Computed values

According to r2SCAN meta-GGA, Ag2SiO3 in Aem2 has an average volume per atom of 14.0 Å³/atom. Experiment gives Ag2SiO3 (P212121) a volume of 13.35 Å³/atom (diffraction).
According to r2SCAN meta-GGA, Al2Ge2O7 in P-1 has an average volume per atom of 9.1 Å³/atom. Measurements on Al2Ge2O7 (C2/c) find a volume of 11.39 Å³/atom (diffraction).
According to r2SCAN+rVV10, TiAgAu2P5 in C2/m has an average volume per atom of 17.1 Å³/atom.
According to r2SCAN+rVV10, Sc2 Te5 V1 in R-3m has an average volume per atom of 29.2 Å³/atom.
At the r2SCAN meta-GGA level, Au1 C4 Rh5 in C2/m shows an average volume per atom of 12.3 Å³/atom.
According to r2SCAN+rVV10, B1 Cs1 Pb1 Se3 in P63/mmc has an average volume per atom of 31.1 Å³/atom.
According to r2SCAN+U, O5 Ti1 Zn4 in P-6m2 has an average volume per atom of 12.3 Å³/atom.
At the r2SCAN+U level, Ba1 In1 Ni1 O4 in P-1 shows an average volume per atom of 13.6 Å³/atom.
According to r2SCAN+rVV10, La2NiSnS6 in P21/c has an average volume per atom of 21.1 Å³/atom.
At the r2SCAN meta-GGA level, BaMn3Se4 in Pnma shows an average volume per atom of 28.2 Å³/atom.
At the r2SCAN meta-GGA level, tetragonal Mn2FeGa in I-4m2 shows an average volume per atom of 12.9 Å³/atom.
According to r2SCAN meta-GGA, Ru2 Si1 Ti2 in R3m has an average volume per atom of 13.9 Å³/atom.
According to r2SCAN meta-GGA, Mg1 O5 Sb1 Sc1 in Cmc21 has an average volume per atom of 12.7 Å³/atom.
According to r2SCAN+U+rVV10, Fe1 H1 Mn1 O3 in P63mc has an average volume per atom of 10.9 Å³/atom.
At the r2SCAN meta-GGA level, BaCaS2 in R-3m shows an average volume per atom of 27.9 Å³/atom.
According to r2SCAN meta-GGA, Ba3 Bi4 Sn3 in Cmmm has an average volume per atom of 35.9 Å³/atom.
At the r2SCAN meta-GGA level, Ge1 O2 Ti2 in P1 shows an average volume per atom of 12.1 Å³/atom.
According to r2SCAN meta-GGA, Al4 Si3 in P4/mmm has an average volume per atom of 16.4 Å³/atom.
At the r2SCAN+rVV10 level, Cd3 Te4 Tl2 in C2/c shows an average volume per atom of 33.9 Å³/atom.
According to r2SCAN meta-GGA, Fe2Pd3CuAl6 in Immm has an average volume per atom of 13.4 Å³/atom.
At the r2SCAN+rVV10 level, O5 Ti1 W1 in P42/mnm shows an average volume per atom of 11.3 Å³/atom.
At the r2SCAN meta-GGA level, Al1 Co2 Li1 in I4/mmm shows an average volume per atom of 11.7 Å³/atom.
At the r2SCAN meta-GGA level, Cr2 Sc1 Zn1 in Pmma shows an average volume per atom of 15.8 Å³/atom.
At the r2SCAN meta-GGA level, Mn1 Ni3 Si8 in Pm-3m shows an average volume per atom of 13.0 Å³/atom.
According to r2SCAN+rVV10, Al1 Bi1 Sc2 Te5 in Pm has an average volume per atom of 31.3 Å³/atom.
At the r2SCAN meta-GGA level, Ba2V2Se5 in Cmcm shows an average volume per atom of 28.9 Å³/atom.
According to r2SCAN meta-GGA, B1 Fe1 Ga1 in Cmcm has an average volume per atom of 10.3 Å³/atom.
At the r2SCAN+U level, Fe2 O5 V1 in C2/c shows an average volume per atom of 10.3 Å³/atom.
At the r2SCAN meta-GGA level, TiAu6 in R-3 shows an average volume per atom of 17.1 Å³/atom.
At the r2SCAN meta-GGA level, Mn1 Ni1 Sc6 in Imm2 shows an average volume per atom of 20.8 Å³/atom.
According to DFT (PBEsol), Ge2 Ru6 Sn1 Ti2 V1 in I4/mmm has an average volume per atom of 13.9 Å³/atom.
At the r2SCAN+U level, Cu1 Ni1 O3 Zn1 in C2 shows an average volume per atom of 9.6 Å³/atom.